Computed values

- Rh7Al (Fm-3m): GFN1-xTB (tight binding) longitudinal acoustic velocity (polycrystalline average) 5.334 km s⁻¹, polycrystalline transverse sound velocity 3.043 km s⁻¹, Debye characteristic temperature from elastic data 422.8 K
- trigonal C2 Hf3 Te2 Zr1 (P3m1): DFT (r2SCAN) formation energy per atom -1.00 eV per atom
- BeHg3S4 (P-43m): PET-MAD-S 1.6 (machine-learned potential) (remark: without LO-TO splitting) ω_max(Γ) 482 cm⁻¹
- NbP2 (C2/m), +3% biaxial strain in the (001) plane: DFT (r2SCAN) cell volume per atom 16.7 Å3/atom
- trigonal Fe1 H6 Li1 Na2 (P3̄m1), spins up-up-down: DFT (LDA) (remark: doubtful: the smearing may have much effect on the result) energy relative to the FM-initialized state 0.917 meV per Fe atom
- monoclinic C2 Ge2 Si3 Sn1 (Cm), at 1.5 GPa: DFT (LDA) cell volume per atom 15.5 Å3/atom
- monoclinic C2 N2 Se2 Zn1 (C2/m), at 0.5 GPa: optB88-vdW calculated direct gap E_g,dir 1.935 eV
- tetragonal zinc selenide (I4/mmm): vdW-DF2 density of states within about 0.2 eV of the Fermi energy 0.209 states/eV per atom, mean Fermi velocity ⟨v_F⟩ 2.986 10⁵ m/s
- rock salt tin selenide, +2.25% biaxial strain in the (111) plane, other dimensions held: hybrid DFT (HSE06) strain-induced change in total energy 9.646 meV per atom, mean in-plane stress σ_∥ (positive = tensile) 2.451 GPa
- Fe6Si3N2 (R-3m), at 6 GPa: OFR2 magnetization M 0.42 μB per atom
- orthorhombic Pt1 Ti3 (Cmcm), on the lattice of Hf3Pt: hybrid DFT (HSE06) density of states within about 0.2 eV of the Fermi energy 0.820 states/eV per atom
- tetragonal B3 Cr5 (I4/mcm): DFT (r2SCAN) cell volume per atom 9.0 Å3/atom [observed: volume 9.18 Å³/atom (diffraction)]